DFT results

When NiCoRu in P3m1 is calculated with PBEsol, the average volume per atom is 11.5 Å³/atom.
When zinc-blende CdTe is calculated with rSCAN, the average volume per atom is 35.3 Å³/atom. In experiments on CdTe (F-43m), the volume is 34.01 Å³/atom (diffraction).
When Mo<sub>2</sub>WZrN<sub>4</sub> in P2/m is calculated with MACE-MPA-0 (machine-learned potential), the average volume per atom is 10.6 Å³/atom.
When ferroelectric NaNO<sub>2</sub> (-2.4% (100) biaxial strain) is calculated with LDA, the average volume per atom is 11.9 Å³/atom. As measured, unstrained NaNO2 (Imm2) has a volume of 13.83 Å³/atom (diffraction).
When Mo<sub>2</sub>Ti in Fmmm (under uniaxial strain of +1% in the [010] direction) is calculated with PBE, the average volume per atom is 16.0 Å³/atom.
We ran MEAM (force field) on 6H-SiC in P6<sub>3</sub>mc (+4.5% (0001) biaxial strain) and found that its average volume per atom is 10.7 Å³/atom. As measured, unstrained SiC (6-layer polytype, P63mc) has a volume of 10.36 Å³/atom (diffraction).
We ran MACE-MPA-0 (machine-learned potential) on rock-salt SnTe in Fm-3m (+1% biaxial strain in the (001) plane) and found that its average volume per atom is 33.3 Å³/atom. When unstrained SnTe (Fm-3m) is measured, the volume is 31.55 Å³/atom (diffraction).
We ran SevenNet-l3i5 (machine-learned potential) on YLu2F9 in P-3m1 and found that its average volume per atom is 14.3 Å³/atom.
When ZnMgO<sub>2</sub> in P-4m2 (-1.2% (100) biaxial strain) is calculated with LDA, the average volume per atom is 11.5 Å³/atom.
When WMo2S6 in Cm is calculated with GFN1-xTB (tight binding), the average volume per atom is 17.3 Å³/atom.
When ScTlRb<sub>2</sub>Br<sub>6</sub> in Fm-3m (under an applied pressure of 8 GPa) is calculated with LDA, the average volume per atom is 28.9 Å³/atom.
We ran SevenNet-l3i5 (machine-learned potential) on SnC<sub>2</sub>O<sub>6</sub> in C222 and found that its average volume per atom is 12.6 Å³/atom.
When EuPtAlGa2 in Imm2 is calculated with PBEsol, the average volume per atom is 19.2 Å³/atom.
We ran PBEsol on AlGaSb<sub>2</sub> in P3m1 (-1% (11-20) biaxial strain) and found that its average volume per atom is 28.5 Å³/atom.
When cubic ZrPbO<sub>3</sub> in Pm-3m is calculated with PBE, the average volume per atom is 14.7 Å³/atom. In the lab, ZrPbO3 (Pbam) shows a volume of 14.25 Å³/atom (300 K, diffraction).
When TaWSi<sub>4</sub> in Cmme is calculated with PBE, the average volume per atom is 14.3 Å³/atom.
We ran r2SCAN on Sn<sub>2</sub>InCu<sub>3</sub>Ag<sub>2</sub> in Pm (+1% (100) biaxial strain) and found that its average volume per atom is 18.2 Å³/atom.
We ran SevenNet-0 (machine-learned potential) on BiSbTe<sub>3</sub> in Cc (under an applied pressure of 1 GPa) (remark: doubtful: it relaxed to a cell whose proportions differ from the given one's by over 8%) and found that its average volume per atom is 34.2 Å³/atom.
We ran r2SCAN on Al<sub>3</sub>Ga<sub>2</sub>InN<sub>6</sub> in Cm (under uniaxial strain of +1% in the [001] direction) and found that its average volume per atom is 11.6 Å³/atom.
When 1T-SnSSe (+0.8% (0001) biaxial strain) is calculated with PET-OMat-S+D3(BJ) (machine-learned potential), the average volume per atom is 24.3 Å³/atom.
We ran PET-OMAD-S+D3(BJ) (machine-learned potential) on Nb2O5 in P21/m and found that its average volume per atom is 11.7 Å³/atom. When Nb2O5 (C2/c) is measured, the volume is 11.91 Å³/atom (diffraction).
When B1 SrTe is calculated with PBEsol, the average volume per atom is 36.1 Å³/atom.
We ran PBE on rutile NbO<sub>2</sub> and found that its average volume per atom is 12.0 Å³/atom. In the lab, NbO2 (I41/a) shows a volume of 11.71 Å³/atom (diffraction).
When wurtzite AlP is calculated with PET-OMAD-S (machine-learned potential), the average volume per atom is 20.5 Å³/atom.